First-principles data

yttrium phosphate in I4$_1$/a; r2SCAN; ion-clamped dielectric constant (r²SCAN) 3.40
Li$_2$LuON in P3m1; r2SCAN; ion-clamped dielectric constant (r²SCAN) 4.59
potassium sodium niobate in R3; r2SCAN; ion-clamped dielectric constant (r²SCAN) 4.91; vs experiment: KNaNb2O6 (alloy, Amm2): electronic permittivity 4.8 (99% dense, 295 K, oscillator fit to infrared reflectivity and THz spectra)
NaI$_3$Br$_3$ in P1; r2SCAN; ion-clamped dielectric constant (r²SCAN) 5.23
lithium gallium selenide in Pna2$_1$; r2SCAN; ion-clamped dielectric constant (r²SCAN) 5.28
Sr2SiS4 in P21; r2SCAN; ion-clamped dielectric constant (r²SCAN) 4.34
α-tin tungstate; r2SCAN; ion-clamped dielectric constant (r²SCAN) 6.40